First-principles data

Q: What does HSE06 with spin-orbit coupling give for KNb3O8 (space group Cmcm, #63) (based on the r2SCAN crystal structure)?
A: The calculated direct gap Eg^dir is 4.26 eV.

Q: What does r²SCAN+rVV10 give for Zn2SiO4 (space group R-3)?
A: The cohesive energy (Ec) is 5.09 eV atom⁻¹.

Q: What does PBE0 give for natrotantite (Na2Ta4O11) (based on the r2SCAN crystal structure)?
A: The calculated VBM–CBM gap is 5.81 eV.
Measurements on Na2Ta4O11 (R-3c) find a band gap of 4.1 eV (powder, UV-vis diffuse reflectance).

Task: estimate the revPBE+D3 result for filled skutterudite CeRu4P12.
Answer: magnetization M 0.00 μB per atom

Task: estimate the r²SCAN result for HgIn2S4 thiospinel.
Answer: formation energy from the elements -0.65 eV atom⁻¹

Q: What does r²SCAN0 give for famatinite-type Cu3SbSe4?
A: The aggregate shear modulus is 28.1 GPa, the E (polycrystalline average) is 73.5 GPa, the ν_iso is 0.307, the stiffness matrix element C11 is 85.1 GPa, the stiffness matrix element C12 is 52.5 GPa and the stiffness matrix element C13 is 52.3 GPa.
Measurements on Cu3SbSe4 (I-42m) find a shear modulus of 19 GPa (298 K), a Young's modulus of 53 GPa (298 K) and a Poisson's ratio of 0.3 (polycrystal, 96.6% dense, 295 K, from measured sound velocities).

Q: What does revPBE give for Na2Ti2As2O (space group I4/mmm, #139)?
A: The unit-cell parameter a is 4.105 Å and the unit cell dimension c is 15.592 Å.
Measurements on Na2Ti2As2O (I4/mmm) find a = 4.079, c = 15.316 Å (anti-K2NiF4 type, 280 K, powder neutron diffraction).

Q: What does AM05 give for rhombohedral Bi2Te3 (remark: it relaxed far from the starting structure; from a calculation that gave no moduli)?
A: The stiffness matrix element C11 is 35.9 GPa, the stiffness matrix element C12 is 8.9 GPa, the stiffness matrix element C13 is 0.2 GPa, the stiffness matrix element C33 is 0.4 GPa, the stiffness matrix element C44 is 0.1 GPa and the stiffness matrix element C66 is 13.5 GPa.
Measurements on it find a C11 of 68.47 GPa (single crystal, 300 K), a C12 of 21.77 GPa (single crystal, 300 K), a C13 of 27 GPa (280 K, ultrasound), a C33 of 47.68 GPa (single crystal, 300 K, sound velocity), a C44 of 27.4 GPa (at room temperature, on a single crystal) and a C66 of 23.35 GPa (single crystal, 300 K, sound velocity).